First-principles data

At the MACE-MPA-0 (machine-learned potential) level, Sn3Pb2Si3 (Amm2) shows a volume of 30.8 Å³/atom.

At the r2SCAN level, half-Heusler GeNiZr shows a me* of 0.69 m₀.

At the HSE06 level, Ag2LaSb2Zr (No. 164) shows a volume of 23.7 Å³/atom.

According to r2SCAN+rVV10, O5Ta2 (No. 65) (+3.6% isotropic strain within the (100) plane) has a theoretical minimum direct band gap of 3.091 eV. Experimentally, unstrained O5Ta2 (Amm2) has a band gap of 4.0 eV (powder, diffuse reflectance).

According to HSE06, AuCsF6 (No. 148) (-3% biaxial strain in (10-10), no Poisson relaxation) has a theoretical minimum direct band gap of 4.506 eV.

According to PBEsol, NbPt2S6 (C2/m) has a DOS within ~0.2 eV of EF of 0.571 states/eV per atom.

According to r2SCAN, AlO3Pb (No. 162) has a directionally averaged hole effective mass (harmonic mean) of 0.183 m₀.

According to r2SCAN+D3(BJ)-ATM, KNa2OPS3 (No. 8) (at p = 1.5 GPa) has a theoretical minimum direct band gap of 3.543 eV.

At the SCAN+rVV10 level, Ba3Lu4O9 (No. 148) shows a directionally averaged hole effective mass (harmonic mean) of 1.410 m₀.

At the PBEsol level, Al2NiPtTi2 (No. 187) shows a wavenumber of the lowest-lying optical phonon at the Brillouin zone centre (negative if imaginary) of 54.21 cm-1.

According to HSE06, AgIn2LiSe4 (No. 82) has a frequency of the highest optical mode at Γ in the computed cell of 314.3 cm-1.

At the PBEsol level, As2V (No. 181) (remark: without LO-TO splitting) shows a highest-frequency Γ mode without LO–TO splitting of 217 cm-1.

At the rMS-RPBEl level, Ga5N3Sb2 (No. 160) (remark: doubtful: it includes the strain energy of another functional's geometry) shows an E_f of -0.06 eV atom⁻¹.

According to HSE06, NbNi2 (I4/mmm) has a DOS within ~0.2 eV of EF of 0.328 states/eV per atom and a mean Fermi speed of 5.774 10⁵ m/s.

According to SCAN, Sc2BiSbSe2 (P4mm) has a theoretical Eg of 0.00 eV.

At the MACE-MPA-0 (machine-learned potential) level, CHf2Rh6 (No. 225) (remark: without LO-TO splitting) shows a highest-frequency Γ mode without LO–TO splitting of 540 cm-1.

At the r2SCAN+SOC level, Al3PtTa2 (No. 166) (at the lattice parameters of Ta2CoAl3) shows a DOS within ~0.2 eV of EF of 0.399 states/eV per atom.

According to r2SCAN, Al4NP3 (R3m) has a wavenumber of the lowest-lying optical phonon at the Brillouin zone centre (negative if imaginary) of 89.00 cm-1.

At the HSE06 level, Cd5Hg2S6Se (No. 44) (uniaxial strain ε = -2% along [100]) shows a longest Se bond length in the first coordination shell of 2.650 angstrom and an average strain perpendicular to the loading direction of 0.697 %.

According to r2SCAN+rVV10, VPtGa (P63/mmc) (remark: not the ground state; doubtful) has a volume of 14.2 Å³/atom.

At the Tersoff (force field) level, ordered Ge0.625Si0.375 (No. 160) (uniaxial strain ε = +1.2% along [11-20]) shows a wavenumber of the lowest-lying optical phonon at the Brillouin zone centre (negative if imaginary) of 78.31 cm-1.

At the r2SCAN level, α-quartz GeO2 (No. 152) (uniaxial strain ε = -0.8% along [1-100]) shows an average strain perpendicular to the loading direction of 0.185 %.

According to SCAN, LiZrNO (Pmmn) has a theoretical minimum direct band gap of 2.160 eV.

At the SCAN+rVV10 level, AsPSeTe2 (No. 12) shows a me* of 0.11 m₀.

According to r2SCAN, AuFe2Zn (No. 123) has a volume of 13.8 Å³/atom.

According to r2SCAN, CuNiV2 (No. 123) has a volume of 11.9 Å³/atom.

At the r2SCAN+D3(BJ)-ATM level, Br2ClNbO (No. 5) (uniaxial strain ε = -1.6% along [100]) shows an energy relative to the unstrained structure of 0.442 meV per atom and a uniaxial stress σ (positive in tension) of -0.358 GPa.

According to r2SCAN, BaLuTe2 (No. 166) (at the lattice parameters of BaLaTe2) has a product of resistivity and electron mean free path in the ab plane of 22.75 10⁻¹⁶ Ω m² and a ρ0λ along c of 28.52 10⁻¹⁶ Ω m².

At the LAK level, Pt3Ti5 (No. 115) (remark: doubtful: it includes the strain energy of another functional's geometry) shows an E_f of -0.83 eV atom⁻¹.

At the r2SCANh level, ordered RbCaP0.5As0.5 (No. 99) shows a theoretical minimum direct band gap of 2.537 eV.

At the mBEEF level, AsCu2In4SbTe4 (No. 21) shows an E_f of -0.32 eV atom⁻¹.

At the r2SCAN level, RbNa5P2 (P3m1) shows a density of 2.017 g cm⁻³, a ⟨dNN⟩ of 2.948 angstrom, a lattice parameter a of 4.957 angstrom and an average distance from the Na site to its first coordination shell of 3.215 angstrom.